DFT results

With hybrid DFT (HSE06), we obtain for ReSSe (P-6m2, #187) a computed band gap of 0.00 eV. Experiment gives ReSSe (alloy, P-1) an optical gap of 1.39 eV (exciton peak in optical absorption).

Calculations on ZnS (P63mc) with DFT (r2SCAN) yield a computed band gap of 2.73 eV. In the lab, ZnS (phase not stated) shows a band gap of 3.8 eV (direct).